Simulation summary

- Ir7Rh2(0001) surface (P-31m), slab thickness = 13.2 Å: HSE06 (remark: doubtful: it includes the strain energy of another functional's geometry) surface energy 2.64 J/m2
- Ag2HgGeS2Se2 (Fmm2), Bi_Se center, 1/8 substitution: AM05 (remark: doubtful: it includes the strain energy of another functional's geometry) substitution energy 1.24 eV
- Ag3SbSe3Te (R3m): r2SCAN volume 36.3 Å³/atom
- Ba2Zr3O8 (C2/m), Lu substituting for Zr (site 1 of 2), 1 in 6: SOGGA11 calculated widest gap near the Fermi level 4.158 eV, calculated gap between filled and empty levels 0.000 eV
- YbCoIn5 (P4/mmm), neutral Co interstitial, 28-atom cell: r2SCAN+rVV10 spin polarisation near the Fermi level -3.56 %, largest spin moment on one atom 1.662 μB
- Ti4Mo(010) surface (P2_1/m), slab thickness = 6.5 Å: HSE06 (remark: doubtful: it includes the strain energy of another functional's geometry) surface energy 2.22 J/m2
- ZrTi2N3 (P-3m1), V_Ti^× center (site 3 of 3), 48 atoms/cell: r2SCAN mean outward shift of the defect site's first shell of neighbours 0.104 Å, largest shift of a host atom 0.104 Å
- AlGa3Sb2As2 (Amm2): r2SCAN electron effective mass 0.05 m_e
- Ca2ZnNAs (P2_1/m): HSE06 lattice constant a 6.736 Å, lattice constant b 3.846 Å, lattice constant c 8.008 Å, density 3.933 g/cm³, mean distance to the nearest neighbour 2.214 Å, β of the conventional cell 107.4 °
- Ti4CoCu3 (I4mm), (100) surface, 4.3 Å film: EAM (force field) surface energy 1.56 J/m2
- CrCo3(100) surface (I4/mmm), slab thickness = 5.2 Å: MEAM (force field) surface energy 2.01 J/m2
- Rb2PbO3 (Pnma): r2SCAN formation energy -1.35 eV/atom
- HgC4N2H4Br2 (C2/m): r2SCAN (remark: doubtful) volume 15.1 Å³/atom [observed: volume 14.24 Å³/atom (100 K, diffraction)]
- chalcopyrite CdSnAs2 (I-42d), Te_Cd center, 1/8 substitution: HSE06 (remark: doubtful: it includes the strain energy of another functional's geometry) substitution energy 2.27 eV
- Hf10VSnSb4 (C2): r2SCAN lattice constant a 12.35 Å, lattice constant b 11.01 Å, lattice constant c 5.602 Å
- AgFeS2O8 (C2/m), O_i^× center, 36 atoms/cell: HSE06 (remark: not the ground state) largest shift of a host atom 0.870 Å
- SrVZnF6 (P312): SOGGA largest spin moment on one atom 2.658 μB
- Ba2SrAlO (P4/mmm): LDA volume 28.8 Å³/atom
- Zn4S2SeTe (P3m1), Br_Te center (site 1 of 2), 1/8 substitution: HSE06 (remark: doubtful: it includes the strain energy of another functional's geometry) substitution energy 0.88 eV
- CaMgFe6O10 (Amm2): PBEsol magnetic moment 1.11 μB/atom
- LaAl (Cmcm), Cd_Al center (4-fold site), Cd doping level: 6.25%: r2SCAN density of states within about 0.4 eV of the Fermi level 0.612 states/eV per atom
- GeC2N4 (Pn-3m): MACE-MPA-0 (machine-learned potential) volume 24.2 Å³/atom
- Hf3S5Te (P31m): PET-OMat-S+D3(BJ) (machine-learned potential) lowest optical phonon at the zone centre (negative if imaginary) 56.17 cm⁻¹
- Ta5Nb6Pd(001) surface (Immm), slab thickness = 13.7 Å: HSE06 (remark: doubtful: it includes the strain energy of another functional's geometry) surface energy 2.76 J/m2
- NbIr (P4/mmm): BEEF-vdW calculated band gap 0.00 eV [observed: NbIr (phase not stated): band gap 0 eV (a metal, no gap)]
- TiW5Cu2 (P-4m2): HSE06 calculated band gap 0.00 eV
- Ca2ZrSnS6 (P21/c), (010) surface, 14.0 Å film: PBE0@PBE calculated band gap 2.47 eV
- Ca2Pt4GaSi3 (P-4m2), neutral H interstitial, 40-atom cell, from the pure elements: PET-OMAD-S (machine-learned potential) formation energy 0.24 eV
- Ba2SrAg2 (P4/mbm), Sr_Ba^× center, 30 atoms/cell: BEEF-vdW density of states within about 0.4 eV of the Fermi level 0.789 states/eV per atom
- Y8CP3S4 (R-3m), La substituting for Y (next to 1 C, 2 P and 3 S), 1 in 16: MACE-MPA-0 (machine-learned potential) substitution energy 0.22 eV
- In6Ga2TeSe7, Ga_Se^× center (site 4 of 7) in a sheet, 32 atoms/cell: PBEsol (remark: doubtful) net spin moment of the cell 0.333 μB, largest spin moment on one atom 0.054 μB
- CdHg2STe2(100) surface (Imm2), slab thickness = 11.2 Å: rSCAN (remark: doubtful: it includes the strain energy of another functional's geometry) surface energy 0.20 J/m2